{"formula": "Li2HPS4", "sg": "P1", "xc": "r²SCAN", "formation energy [eV per atom]": -0.79}
{"formula": "AgAlTe2", "sg": "Amm2", "xc": "r2SCAN-L", "density of states within about 0.4 eV of the Fermi level [states/eV per atom]": 0.179}
{"formula": "PdFeCo2", "sg": "P4/nmm", "xc": "GGA-PBEsol", "remark": "without LO-TO splitting", "highest zone-center phonon frequency [cm⁻¹]": 283}
{"formula": "Ga4Al3N4As3", "sg": "Imm2", "xc": "PET-OMat-S (machine-learned potential)", "elastic Debye temperature [K]": 438.9}
{"formula": "Ag2CoMgCs2S4", "sg": "C222", "xc": "SevenNet-0+D3(BJ) (machine-learned potential)", "shear modulus (Hill average) [GPa]": 10.54, "Young's modulus (Hill average) [GPa]": 27.44, "Poisson's ratio (Hill average)": 0.302, "longitudinal speed of sound in a polycrystal [km/s]": 2.840, "transverse speed of sound in a polycrystal [km/s]": 1.514, "elastic Debye temperature [K]": 172.2}
{"formula": "In3Rh", "sg": "P42/mnm", "case": "at 4 GPa", "xc": "r²SCAN", "density of states within about 0.4 eV of the Fermi level [states/eV per atom]": 0.268}
{"formula": "CuCa2F8", "sg": "C2/m", "case": "(010) biaxial strain, ε = +2%", "xc": "r²SCAN", "largest spin moment on one atom [μB]": 0.607, "energy relative to the unstrained cell [meV/atom]": 4.816, "mean in-plane stress, positive in tension [GPa]": 3.420}
{"formula": "Ru2Ge", "sg": "P-62m", "xc": "DFT-LDA", "density of states within about 0.2 eV of the Fermi level [states/eV per atom]": 0.870}
{"formula": "Ag8V", "sg": "I4/mmm", "xc": "PET-OMat-S (machine-learned potential)", "bulk modulus [GPa]": 85}
{"formula": "Mn4Si7", "sg": "P-4c2", "case": "-1.6% uniaxial strain along [001]", "experimental value": "unstrained Mn4Si7 (P-4c2): band gap = 0.6 eV (from intrinsic conduction above 500 C, compositions MnSi1.73 to MnSi1.75)", "xc": "HSE", "calculated band gap [eV]": 1.54}
{"formula": "Ta2MoSi2", "sg": "P4/mbm", "xc": "GGA-PBEsol", "lowest optical phonon at the zone centre (negative if imaginary) [cm⁻¹]": 94.96}
{"formula": "Mn2HfAs2", "sg": "I4/mmm", "case": "in the HfMn2P2 lattice", "xc": "GGA-PBEsol", "density of states within about 0.2 eV of the Fermi level [states/eV per atom]": 0.704, "shear modulus (Hill average) [GPa]": 84.08, "Young's modulus (Hill average) [GPa]": 232.0, "elastic constant C11 [GPa]": 405.8, "elastic constant C12 [GPa]": 253.8, "elastic constant C13 [GPa]": 280.4}
{"formula": "Cd6SeTe5", "sg": "P3m1", "xc": "DFT-LDA", "calculated band gap [eV]": 0.28}
{"formula": "Rh5Ge", "sg": "C2/m", "case": "(001) biaxial strain, ε = +3%", "xc": "r²SCAN", "longest distance from Ge to its first shell of neighbours [Å]": 2.785, "strain normal to the (001) plane [%]": -2.187}
{"formula": "CuUP2", "sg": "P4/nmm", "xc": "r²SCAN", "elastic constant C13 [GPa]": 76.48, "elastic constant C33 [GPa]": 191.1, "elastic constant C44 [GPa]": 68.99, "largest spin moment on one atom [μB]": 2.189, "Poisson's ratio (Hill average)": 0.263, "longitudinal speed of sound in a polycrystal [km/s]": 4.736}
{"formula": "PbAgSeF", "sg": "P4/nmm", "case": "+2% (001) biaxial strain, out-of-plane dimension fixed", "xc": "GGA-PBEsol", "remark": "doubtful: two programs disagree under PBEsol", "mean electron effective mass [electron masses]": 0.72}
{"formula": "AgHg2GaTe4", "sg": "I-42m", "case": "-1.5% biaxial strain in the (001) plane", "xc": "HSE", "volume [Å³ per atom]": 32.7}
{"formula": "TiHgCdSe4", "sg": "I-4", "xc": "GGA-PBEsol", "onset of strong absorption (10 per μm) [eV]": 1.608, "reflectance at 589 nm [%]": 41.59, "refractive index at 589 nm": 4.114, "extinction coefficient at 589 nm": 1.420, "refractive index at 193 nm": 1.746, "extinction coefficient at 193 nm": 1.560}
{"formula": "SnHfPb2O6", "sg": "P4/mmm", "xc": "GGA-PBEsol", "formation energy [eV per atom]": -1.99}
{"formula": "monoclinic niobium ditelluride", "sg": "C2/m", "case": "(100) biaxial strain, ε = -1%", "xc": "r²SCAN", "density of states within about 0.2 eV of the Fermi level [states/eV per atom]": 0.411}
{"formula": "C18H10Cl2O2S2", "sg": "P-1", "experimental value": "optical gap = 2.08 eV (295 K, optical spectroscopy)", "xc": "mBJ", "calculated band gap [eV]": 1.83}
{"formula": "TiNb4C4", "sg": "I4/m", "case": "-2% uniaxial strain along [110]", "xc": "GGA-PBEsol", "volume [Å³ per atom]": 11.8}
{"formula": "In3Al2N2P3", "sg": "R3m", "case": "-2% biaxial strain in the (0001) plane", "xc": "GGA-PBEsol", "volume [Å³ per atom]": 18.6}
{"formula": "ordered CdSe0.5Te0.5", "sg": "P-4m2", "case": "uniaxial strain ∥ [100]: +2%", "xc": "GGA-PBEsol", "hole mass (harmonic mean over directions) [m_e]": 0.129, "energy relative to the unstrained cell [meV/atom]": 1.504, "uniaxial stress, positive in tension [GPa]": 0.823}
{"formula": "Sn2CoCu4Ag", "sg": "Pmm2", "xc": "r²SCAN", "volume [Å³ per atom]": 14.9}
{"formula": "PbSnBeMgAs4", "sg": "C2", "xc": "SCAN", "remark": "doubtful: it includes the strain energy of another functional's geometry", "formation energy [eV per atom]": -0.21}
{"formula": "CuRu9Fe2", "sg": "P4/mmm", "xc": "GGA-PBEsol", "lattice constant a [Å]": 3.704, "lattice constant c [Å]": 11.15, "density [g/cm³]": 11.78, "mean distance to the nearest neighbour [Å]": 2.585, "shortest distance from Ru to its first shell of neighbours [Å]": 2.561, "longest distance from Ru to its first shell of neighbours [Å]": 2.666}
{"formula": "Be2BaNa2F8", "sg": "R-3m", "xc": "mBJ", "calculated band gap [eV]": 10.47}
{"formula": "Fe4ReV5", "sg": "P4/mmm", "xc": "r²SCAN", "remark": "doubtful", "lowest optical phonon at the zone centre (negative if imaginary) [cm⁻¹]": 71.32}
{"formula": "NiCu4", "sg": "P42/m", "case": "at 12 GPa", "xc": "EAM (force field)", "volume [Å³ per atom]": 10.9}
{"formula": "Ga3PdY4", "sg": "Imm2", "xc": "SevenNet-l3i5 (machine-learned potential)", "shear modulus (Hill average) [GPa]": 19.22, "Young's modulus (Hill average) [GPa]": 52.79, "Poisson's ratio (Hill average)": 0.373, "longitudinal speed of sound in a polycrystal [km/s]": 4.035, "transverse speed of sound in a polycrystal [km/s]": 1.815, "elastic Debye temperature [K]": 211.7}
{"formula": "Mg3Y2LuN3O3", "sg": "C2/m", "xc": "r²SCAN", "volume [Å³ per atom]": 12.4}